DFT results

Experiment gives Na2In2GeS6 (Cc) a volume of 25.07 Å³/atom (293 K, diffraction).
Q: What does LAK give for Na2In2GeS6 (Cc)?
A: The mean atomic volume is 26 Å3/atom.

Task: estimate the GGA-PBEsol result for Heusler SnVNi$_2$ (Fm$\bar{3}$m, #225).
Answer: local spin moment on V 0.84 μB

Task: estimate the HSEsol result for orthorhombic Fe$_2$CuS$_3$ (remark: in its own antiferromagnetic order).
Answer: magnetization M 0.0 μB per atom

In the lab, Sn3N4 (Fd-3m) shows a band gap of 1.55 eV (γ, spinel).
Task: estimate the r2SCAN0 result for spinel Sn$_3$N$_4$ (Fd$\bar{3}$m, #227).
Answer: computed band-gap energy 2.9 eV